DFT results

With DFT-HSE06, we obtain for LiScAuGa (F-43m) a computed electronic band gap of 0.64 eV.
Calculations on Ge6Se5Te (C2/m) with DFT-HSE06 yield a computed electronic band gap of 0.28 eV.
With HISS, we obtain for ordered Si0.5Ge0.125Sn0.375 (Pmm2) a computed electronic band gap of 0.63 eV.
Calculations on Zr2RhZn (Fm-3m) with DFT (LDA) yield a computed electronic band gap of 0.00 eV.
Calculations on CsZnP (P63/mmc) with evGW0@r2SCAN yield a computed electronic band gap of 1.18 eV.
Calculations on YTaN2O (Ima2) with DFT-HSE06 yield a computed electronic band gap of 1.92 eV. As measured, YTaN2O (alloy, Pnma) has a band gap of 2.1 eV (diffuse reflectance).
With DFT-HSE06, we obtain for Ca3Cd2Cu2As4 (P-3m1) (-2.25% biaxial strain in the (11-20) plane, other dimensions held) a computed electronic band gap of 0.82 eV.
With DFT-PBEsol, we obtain for ordered Ba0.25Sr0.75IBr (Pm) a computed electronic band gap of 3.36 eV.
With DFT-PBEsol, we obtain for Li3H3I2ClBr3 (Cm) (+0.5% biaxial strain in the (001) plane) a computed electronic band gap of 3.73 eV.
Calculations on AlSnSe3 (P-31m) with HSE12s yield a computed electronic band gap of 0.96 eV.
Calculations on AgCu2AsTe4 (I-42m) (-0.8% biaxial strain in the (001) plane) with DFT-HSE06 (remark: doubtful) yield a computed electronic band gap of 0.27 eV.
With DFT-HSE06, we obtain for Cu3In2ScO6 (C2/m) a computed electronic band gap of 2.41 eV.
Calculations on ordered Hg0.25Zn0.75S0.25Te0.75 (P3m1) (+2.4% biaxial strain in the (10-10) plane, other dimensions held) with revPBE0 yield a computed electronic band gap of 1.09 eV.
Calculations on Ca2IrPt3 (R-3m) with HISS yield a computed electronic band gap of 0.00 eV.
With DFT-PBEsol, we obtain for GaAl2BP4 (Pmm2) (at 1.5 GPa) a computed electronic band gap of 0.75 eV.
Calculations on Ba6NaCd2In3 (Immm) (+2% biaxial strain in the (010) plane) with HISS+SOC yield a computed electronic band gap of 0.00 eV.
Calculations on Sr2AsCl (R-3m) (+3% biaxial strain in the (0001) plane) with DFT-HSE06 yield a computed electronic band gap of 2.08 eV.
With GW (G₀W₀@r2SCAN), we obtain for ordered GaTe0.5Se0.5 (P-6m2) (-2.4% uniaxial strain along [11-20]) a computed electronic band gap of 1.57 eV. Measurements on GaTe0.5Se0.5 (alloy, monoclinic, C2/m) find a band gap of 1.8 eV (nanostructure, photoluminescence).
Calculations on 1T-NbTe2 (P-3m1) (+0.75% uniaxial strain along [11-20]) with HSE06+D3(BJ) yield a computed electronic band gap of 0.00 eV. Measurements on unstrained NbTe2 (C2/m) find a band gap of 0 eV (a metal, no gap).
Calculations on AlNbO4 (P2/c) with HISS yield a computed electronic band gap of 5.74 eV.
With DFT-HSE06, we obtain for YNi4Ga (Cmmm) a computed electronic band gap of 0.00 eV.
Calculations on AlP (P42/mnm) with DFT-HSE06 yield a computed electronic band gap of 2.52 eV. Experiment gives AlP (F-43m) a band gap of 2.45 eV (300 K, indirect).
With DFT-HSE06, we obtain for HfTiAl2 (Cmmm) a computed electronic band gap of 0.00 eV.
With PBEsol+D3, we obtain for NaLiCdSnS3Se (P1) a computed electronic band gap of 1.39 eV.
Calculations on MnFeB2 (Amm2) (+4.5% biaxial strain in the (001) plane) with HISS yield a computed electronic band gap of 0.00 eV.
Calculations on ZrNb2WP4 (Pmm2) (on the lattice of TaNb2WP4) with optB86b-vdW yield a computed electronic band gap of 0.00 eV.
With HLE16, we obtain for Rb2KTcO4 (I-4) a computed electronic band gap of 0.66 eV.
Calculations on ordered SnS0.2Se0.8 (C2/m) with HSE12s yield a computed electronic band gap of 0.00 eV.
With DFT-HSE06, we obtain for HfPtZn4 (P6/mmm) a computed electronic band gap of 0.00 eV.
Calculations on ordered In0.5Ga0.5P0.5Sb0.5 (Pmm2) (+3% uniaxial strain along [100], other dimensions held) with DFT-r2SCAN yield a computed electronic band gap of 0.21 eV.
Calculations on Pb8Si7C (R3m) with DFT-HSE06 yield a computed electronic band gap of 0.00 eV.
Calculations on ordered In0.75Al0.25P0.25Sb0.75 (R3m) (on the lattice of Ga3AlPSb3) with DFT-HSE06 (remark: doubtful) yield a computed electronic band gap of 0.25 eV.